orthorhombic Sn$_2$PbBaO$_6$ [No. 38], +0.8% biaxial strain in the (001) plane
functional: PBE
lattice parameter along the a axis: 8.380 Å
cell parameter along the b axis: 5.926 Å
c lattice constant: 5.889 Å
calculated density: 7.699 g/cm^3
mean nearest-neighbour (NN) spacing: 2.192 Å
distance from lead to the closest atom in its first coordination shell: 2.420 Å

monoclinic copper difluoride, -4.5% uniaxial strain along [001]
functional: r2SCAN
remark: not the ground state
maximum site-projected spin moment: 0.785 μB
experiment: unstrained CuF2 (monoclinic distorted rutile, P21/c): ordered moment = 0.75 μB (for Cu, neutron powder diffraction)

cubic diamond (carbon), -0.5% biaxial strain in the (001) plane
functional: LCBOP (force field)
E$_{strained}$ − E$_{unstrained}$: 1.039 meV per atom
avg. in-plane stress (+ = tension): -5.906 GPa

orthorhombic NiFeB$_2$ [No. 38], +1.5% shear strain between [001] and [010]
functional: PBEsol
net spin moment: 0.23 μB per atom